## rhombohedral LiSrBr3 (R3c)
DFT (r2SCAN) results
theoretical minimum direct energy gap: 5.22 eV

## cubic LiRuIn2 (Fm-3m)
DFT (PBE) results
mean atomic volume: 17 Å³ per atom
experiment: volume = 16.69 Å³/atom (diffraction)

## cubic K2Sn2O3
hybrid DFT (HSE06) results
theoretical electronic band gap: 1.7 eV

## vacancy-ordered double perovskite K2PtI6 (Fm-3m)
DFT (r2SCAN) results
net magnetization: 0.0 μB/atom

## KOCN (R3m)
B3LYP results
net magnetization: 0.0 μB/atom

## cubic LiCd2Ga (Fm-3m)
DFT (r2SCAN) results
mean atomic volume: 19 Å³ per atom

## arsenopyrite-type FeAsTe
DFT (r2SCAN) results
mean atomic volume: 18 Å³ per atom

## monoclinic Al4CrO5(OH)5 (Cm)
a switching path (energies and Berry phases in r2SCAN+rVV10) results
intrinsic coercive electric field Ec: 6.7 MV/cm